| Compound | Space group | Method | Equilibrium volume at room temperature (r2SCAN + phonons) [Å3/atom] | expt. |
|---|---|---|---|---|
| Fe3Co | P4/mmm | r2SCAN, at 300 K with vibrations | 11.59 | - |
| rhombohedral Sb2Te3 | R-3m | r2SCAN+rVV10, at 300 K with vibrations | 33.30 | volume = 31.97 Å³/atom (302 K, diffraction) |
| Zr3NbC4 | R-3m | r2SCAN, at 300 K with vibrations | 12.68 | - |
| α-B6O | - | r2SCAN, at 300 K with vibrations | 7.41 | volume = 7.37 Å³/atom (diffraction) |